{"formula": "monoclinic ThZr2O6", "sg": "C2/m, no. 12", "xc": "rVV10", "calculated smallest direct gap [eV]": 4.704}
{"formula": "GeTe", "case": "sheet", "xc": "rev-vdW-DF2", "calculated smallest direct gap [eV]": 0.914}
{"formula": "monoclinic SnSi2O6", "sg": "C2, no. 5", "xc": "RPBE", "calculated smallest direct gap [eV]": 3.777}
{"formula": "orthorhombic ordered K0.6Na0.4Cl", "sg": "Immm, no. 71", "case": "+0.5% uniaxial strain along [010]", "xc": "HSE06@PBE", "calculated smallest direct gap [eV]": 6.395}
{"formula": "trigonal ordered In0.5Ga0.5As", "sg": "P3m1, no. 156", "xc": "PBE0", "calculated smallest direct gap [eV]": 1.139, "lab value": "In0.5Ga0.5As (alloy, F-43m): band gap = 0.72 eV (polycrystal, 300 K, direct, n = 5e16 to 2.5e18 cm-3, photoconductivity)"}
{"formula": "rutile-type ZrO2", "sg": "P42/mnm", "case": "-0.75% biaxial strain in the (001) plane", "xc": "HSE06@PBE", "calculated smallest direct gap [eV]": 5.633, "lab value": "unstrained ZrO2 (monoclinic, P21/c): smallest direct gap = 5.3 eV (electron energy loss spectroscopy)"}
{"formula": "monoclinic Rb3Ge3Br2ClI6", "sg": "Cm, no. 8", "xc": "HSE06@PBE", "calculated smallest direct gap [eV]": 0.952}
{"formula": "hexagonal SiO2 (silicon(IV) oxide)", "sg": "P6222, no. 180", "case": "+2.4% biaxial strain in the (10-10) plane", "xc": "optB88-vdW", "calculated smallest direct gap [eV]": 5.603, "lab value": "unstrained SiO2 (P42/mnm): optical gap = 8.75 eV (single crystal, 290 K, optical absorption threshold)"}
{"formula": "hexagonal Na6PBi", "sg": "P-6m2, no. 187", "case": "+2.25% biaxial strain in the (0001) plane", "xc": "PBEsol0", "calculated smallest direct gap [eV]": 0.942}
{"formula": "rhombohedral ordered InP0.5As0.5", "sg": "R3m, no. 160", "xc": "mBJ", "calculated smallest direct gap [eV]": 0.757}
{"formula": "orthorhombic ordered Hf0.25Ti0.75O2", "sg": "C222, no. 21", "case": "+4.5% biaxial strain in the (010) plane", "xc": "PBE", "calculated smallest direct gap [eV]": 1.933}
{"formula": "BaB2SnO6", "sg": "R-3", "case": "on the lattice of BaB2TiO6", "xc": "PBEsol", "calculated smallest direct gap [eV]": 4.467}
{"formula": "β-K2SO4-type dibarium silicate", "xc": "PBEsol", "calculated smallest direct gap [eV]": 4.897}
{"formula": "Mo2S2SeTe", "sg": "P3m1", "case": "-3% biaxial strain in the (0001) plane", "xc": "GW (G0W0 from LDA)", "remark": "doubtful", "calculated smallest direct gap [eV]": 1.435}
{"formula": "diamond (carbon)", "case": "-0.5% biaxial strain in the (111) plane", "xc": "GW (G0W0 from PBE)", "calculated smallest direct gap [eV]": 7.348, "lab value": "unstrained C (diamond, Fd-3m): smallest direct gap = 7.3 eV"}
{"formula": "rhombohedral Al2O3 (aluminum(III) oxide)", "sg": "R-3c, no. 167", "case": "on the lattice of Ga2O3", "xc": "LDA", "calculated smallest direct gap [eV]": 4.615, "lab value": "unstrained Al2O3 (α, R-3c): band gap = 8.8 eV (300 K)"}